Simulation summary

[hybrid DFT (HSE06)] InYF6 (space group P21/m): computed VBM–CBM gap = 7.05 eV
[an estimate of Ce³⁺'s light (PBEsol ΔSCF and a learned potential's force constants)] YOBr (space group P4/nmm): estimated Ce³⁺ Stokes shift = 0.36 eV, estimated PL linewidth of each Ce(III) doublet component at T = 300 K = 232 meV